DFT results

| Formula | Space group | Case | experiment | Method | Remark | Result |
|---|---|---|---|---|---|---|
| Pb$_2$Pd | I4/mcm, no. 140 | - | - | TPSS | - | average DOS within approximately ±0.4 eV of the Fermi level 0.469 states/eV per atom |
| CNTi$_4$ | I$\bar{4}$m2, no. 119 | (100)-oriented surface, 4.2 Å thick film | - | PET-OMat-S (machine-learned potential) | - | surface energy per unit area 1.83 J m⁻² |
| ordered Ga$_{0.5}$Al$_{0.5}$B$_2$N$_3$ | P3m1, no. 156 | silicon substitutional on boron (site 3 of 4), 6.25% Si-doped | - | HSE06 | - | theoretical widest gap in the density of states around E$_F$ 1.929 eV; theoretical HOMO-LUMO gap 1.096 eV; net spin magnetic moment per cell 1 μ_B; maximum local spin moment 0.083 μ_B |
| hafnium diselenide (HfSe$_2$) | P$\bar{3}$m1, no. 164 | scandium substitutional on hafnium, -1.5% biaxial strain in the (0001) plane, 1/9 doping | - | PBE+D3(BJ) | - | substitution energy -0.08 eV |
| cadmium germanium phosphide chalcopyrite | - | (110)-oriented surface, 4.0 Å thick film | CdGeP2 (chalcopyrite, I-42d): electron affinity 3.98 eV | PBEsol | - | electron affinity χ 4.42 eV |
| Se$_4$SnZr | P$\bar{3}$m1, no. 164 | indium substitutional on tin, 1 of 4 replaced | - | HSE06 | doubtful: the step to a band edge, which was taken from another method's bands, may not hold here | theoretical HOMO-LUMO gap 0.000 eV |
| hexagonal tungsten carbide | - | molybdenum substitutional on tungsten, 12.5% Mo-doped | - | PBE | - | average DOS within approximately ±0.4 eV of the Fermi level 0.159 states/eV per atom |
| C$_6$Mo$_3$Ta$_2$Zr | P2/m, no. 10 | - | - | PBEsol | - | average volume per atom 10.8 Å^3/atom |
| ordered AlTe$_{0.25}$Se$_{0.25}$S$_{0.5}$ | - | neutral tellurium-site vacancy in a sheet, supercell size: 32 atoms | - | HSE06@PBE | doubtful | electron affinity χ 3.85 eV |
| In$_2$P$_3$Tl | P3m1, no. 156 | - | - | HSEsol | - | theoretical bandgap energy 0.59 eV |
| clinopyroxene CaCoO$_6$Si$_2$ | - | - | volume 11.09 Å³/atom (diffraction) | PBE+U | - | average volume per atom 11.3 Å^3/atom |
| ordered Ga$_{0.25}$Al$_{0.75}$As$_{0.75}$Sb$_{0.25}$ | Cm, no. 8 | (010)-oriented surface, 10.2 Å thick film | - | PBEsol | - | electron affinity χ 4.52 eV |
| zirconium nitride bromide (ZrNBr) | - | phosphorus substitutional on nitrogen in a sheet, 1 of 8 replaced | - | PET-OMat-S (machine-learned potential) | - | substitution energy 3.01 eV |
| boron phosphide (BP) | P3m1, no. 156 | carbon substitutional on phosphorus (site 1 of 2), 1 of 18 replaced | - | LDA | doubtful: it includes the strain energy of another functional's geometry | substitution energy 1.59 eV |
| Cu2ZnSnS4 | I-4 | Mg substituting for Cu (site 2 of 2), 1 in 8 | - | LDA | doubtful: it includes the strain energy of another functional's geometry | substitution energy -1.44 eV |
| Ni$_2$Rh$_3$Ru | C2/m, no. 12 | - | - | PBE | doubtful: it includes the strain energy of another functional's geometry | formation energy per atom 0.10 eV/atom |
| ordered W$_{0.75}$Mo$_{0.25}$Si$_2$ | P2/m, no. 10 | neutral tungsten-site vacancy (site 1 of 2), supercell size: 24 atoms | - | LDA | - | average DOS within approximately ±0.4 eV of the Fermi level 0.121 states/eV per atom |
| In$_3$Ni$_2$ | P$\bar{3}$m1, no. 164 | (0001)-oriented surface, 10.6 Å thick film | - | PBEsol | - | average DOS within approximately ±0.2 eV of the Fermi level 0.470 states/eV per atom |
| nickel monoaluminide (NiAl) | - | (110)-oriented slab, ≈12 Å thick, Al → Pt substitution at the outermost Al sites | - | PBEsol | - | average DOS within approximately ±0.2 eV of the Fermi level 0.617 states/eV per atom |
| ordered Hf$_{0.5}$Zr$_{0.5}$TiMoN$_3$ | Pm, no. 6 | - | - | vdW-DF-cx | doubtful: it includes the strain energy of another functional's geometry | formation energy per atom -1.47 eV/atom |
| AgPb | Pm-3m | (110) surface, 10.3 Å film | - | r2SCAN | - | average DOS within approximately ±0.2 eV of the Fermi level 0.508 states/eV per atom |
| F$_4$FeMg | Cmmm, no. 65 | - | - | PBEsol | - | average volume per atom 11.5 Å^3/atom |
| Al$_3$Ni$_2$Ru | P$\bar{3}$m1, no. 164 | - | - | r2SCAN | - | average DOS within approximately ±0.4 eV of the Fermi level 0.495 states/eV per atom |
| ordered Sn$_{0.25}$Si$_{0.25}$Ge$_{0.5}$O$_2$ | Imm2, no. 44 | - | - | rigid-ion Morse (force field) | - | average volume per atom 9.8 Å^3/atom |
| MoTaW | Fmm2, no. 42 | (100)-oriented surface, 6.3 Å thick film | - | EAM (force field) | - | surface energy per unit area 2.62 J m⁻² |
| AgBi$_2$CuLi$_4$ | R3m, no. 160 | - | - | r2SCAN | doubtful | average DOS within approximately ±0.4 eV of the Fermi level 0.056 states/eV per atom |
| wurtzite mercuric sulfide | - | - | HgS (F-43m): volume 25.05 Å³/atom (diffraction) | PBEsol | - | average volume per atom 25.5 Å^3/atom |
| dicopper antimonide (Cu$_2$Sb) | P4/nmm, no. 129 | lead substitutional on antimony, 12.5% Pb-doped | - | LDA | - | average DOS within approximately ±0.4 eV of the Fermi level 0.300 states/eV per atom |
| PdGa5 | I4/mcm | - | - | WC | doubtful | average DOS within approximately ±0.4 eV of the Fermi level 0.247 states/eV per atom |
| ordered In$_{0.25}$Ga$_{0.5}$Sc$_{0.25}$N | P3m1, no. 156 | (11$\bar{2}$0)-oriented surface, 6.7 Å thick film | - | LDA | - | electron affinity χ 3.66 eV |
| AuPt$_3$ | C2/c, no. 15 | neutral platinum antisite on the gold site, supercell size: 32 atoms | - | PBEsol | - | average nearest-neighbor outward relaxation at the defect site -0.015 Å; largest displacement magnitude among host-lattice atoms 0.027 Å |
| Cu$_4$Ni | R$\bar{3}$m, no. 166 | - | - | EAM (force field) | without LO-TO splitting | ω$_{max}$(Γ) 255 cm-1 |